Simulation summary

According to r2SCAN meta-GGA, a Sb(Mg) center (9-fold site) in Mg3Li2As2Se [#123] (with 16.7% antimony) (remark: doubtful) has a density of electronic states g(E) within roughly 0.4 eV on either side of the Fermi level of 0.114 states/eV per atom. According to DFT-LDA, ZnMnS2 [#123] has a lowest zone-centre optic mode frequency (negative when imaginary) of 75.67 cm⁻¹. According to DFT (PBEsol), a neutral Va(Ge) center in simple cubic Ge (32-atom host supercell) has a mean outward relaxation of the nearest neighbours around the defect of 0.055 Å and a largest displacement of a host atom of 0.055 Å. At the DFT (PBE) level, Mn substituting for Fe in rhombohedral BiFeO3 [R3c] (1 in 6) shows a calculated widest band gap in the vicinity of the Fermi level of 0.488 eV and a calculated HOMO-LUMO gap of 0.194 eV. At the DFT (PBEsol) level, the Si3CGe2 (11-20) surface [#156] (5.4 Å thick) shows a surface energy per unit area of 0.80 J/m2. At the r2SCAN meta-GGA level, GaAs shows a calculated band gap Eg of 0.96 eV. In the lab, GaAs (F-43m) shows a band gap of 1.42 eV (sphalerite, 298 K). At the r2SCAN meta-GGA level, a C(N) center in WTaN2 [#187] (substituted fraction x = 1/18) shows a density of electronic states g(E) within roughly 0.4 eV on either side of the Fermi level of 0.376 states/eV per atom. According to DFT-LDA, the Al2NiPt (100) surface [#31] (8.2 Å thick) has a calculated band gap Eg of 0.00 eV. At the DFT (PBE) level, an Y(Sr) center in CrSrO4 [#14] (substituted fraction x = 1/4) (remark: doubtful: it includes the strain energy of another functional's geometry) shows a substitutional energy of -0.71 eV. According to r2SCAN meta-GGA, the IrNa4O4 (001) surface [#87] (4.8 Å thick) has a VBM depth below vacuum of 3.90 eV. According to DFT (PBE), a neutral Va(Pb) center (site 2 of 3) in SnPb6Se7 [#139] (28-atom cell, chemical potentials of the pure elements) (remark: doubtful) has a formation energy E_f of 2.37 eV. According to r2SCAN meta-GGA, AgIr [P4/mmm] (remark: doubtful: it includes the strain energy of another functional's geometry) has a ΔE_mix vs. Fm-3m Ir and Fm-3m Ag of 555.1 meV atom⁻¹. At the PET-OMat-S (machine-learned potential) level, Co substituting for Ni in MoNiP [P-62m] (1 in 9) shows a substitutional energy of -0.14 eV. According to PW91, the B20 CoSi (001) surface [#198] (4.4 Å thick) (remark: doubtful: it includes the strain energy of another functional's geometry) has a surface energy per unit area of 1.77 J/m2. According to DFT (PBEsol), Sc3S2N [#71] has a density of electronic states g(E) within roughly 0.4 eV on either side of the Fermi level of 0.398 states/eV per atom and a formation energy referenced to the Fm-3m phases of ScS and ScN of 80.97 meV atom⁻¹. At the DFT (PBE) level, Al2GaInP4 [#8] shows an a-axis lattice constant of 13.18 Å, a unit cell dimension b of 3.967 Å, a c of 6.877 Å, a ρ_calc of 3.400 g/cm3, an avg. NN distance rNN of 2.397 Å and a conventional unit cell angle β of 100.0 °. At the r2SCAN meta-GGA level, a neutral Va(As) center (site 2 of 5) in In6PAs5 [#8] (36-atom cell, chemical potentials of the pure elements) (remark: doubtful) shows a formation energy E_f of 2.90 eV. At the HSE06@PBE level, the (11-20) surface of Cd3S2Se [P3m1] (4.3 Å film) shows a calculated direct band gap of 2.866 eV. According to PBEsol+D3(BJ), ordered Cd0.25Zn0.75Te [#156] has a calculated widest band gap in the vicinity of the Fermi level of 1.115 eV and a calculated HOMO-LUMO gap of 1.115 eV. According to DFT (PBE), the (001) surface of MgNb2O5 [Cmcm] (14.7 Å film) (remark: doubtful: it includes the strain energy of another functional's geometry) has a surface energy per unit area of 0.46 J/m2. According to AM05, TiAu2 [I4/mmm] has a magnetic moment of 0.01 μB/atom. At the r2SCAN meta-GGA level, HfO2 [#137] (remark: doubtful: it includes the strain energy of another functional's geometry) shows an E_f of -3.75 eV atom⁻¹. Experiment gives HfO2 (phase not stated) a formation enthalpy of -271.5 kcal/mol (298 K). At the r2SCAN meta-GGA level, a neutral In(P) center (site 2 of 2) in In3P2As [#156] (24-atom cell, chemical potentials of the pure elements) (remark: doubtful) shows a formation energy E_f of 2.36 eV. At the DFT (PBEsol) level, a Ge(B) center (site 2 of 2) in Al2BAs3 [#156] (substituted fraction x = 1/6) (remark: doubtful) shows a cell spin magnetic moment of 0.253 μ_B and a highest spin moment of any atom of 0.025 μ_B. According to rev-vdW-DF2, a two-dimensional crystal of AlCuSe2 [#38] (1 layer thick) has a work function of 4.64 eV. At the DFT (PBEsol) level, a neutral Va(Zn) center (next to 1 S and 3 Se) in Zn3SSeTe [#156] (36-atom host supercell) (remark: doubtful: the moment doesn't fit the electron count, so bands are partly filled on this k-mesh) shows a cell spin magnetic moment of 0.735 μ_B and a highest spin moment of any atom of 0.064 μ_B. At the HSE06@PBE level, a slab model of the (0001) surface of Si3N4 (ca. 7 Å thick, outermost nitrogen exchanged for antimony) shows an electron affinity χ of 3.44 eV. At the revTPSS level, a two-dimensional crystal of 3R-WS2 [#160] (1 layer thick) shows a VBM depth below vacuum of 5.75 eV. Measurements on WS2 (R3m) find an ionisation energy of 5.74 eV (film, 1 layer). According to DFT-LDA, the B1 KF (001) surface (10.6 Å thick) (remark: doubtful: it includes the strain energy of another functional's geometry) has a surface energy per unit area of 0.29 J/m2. According to HSE06+D3(BJ), the In3NP2 (11-20) surface [#156] (5.9 Å thick) has a calculated band gap Eg of 1.35 eV. At the DFT (PBEsol) level, a (0001)-oriented surface of quartz (SiO2) [#152] (5.5 Å thick) shows a surface energy per unit area of 2.39 J/m2. In the lab, SiO2 (quartz, P3121) shows a mean surface energy of 0.78 J/m² (powder). At the DFT (PBE) level, the Al2CS (11-20) surface [#160] (8.6 Å thick) shows a VBM depth below vacuum of 4.61 eV.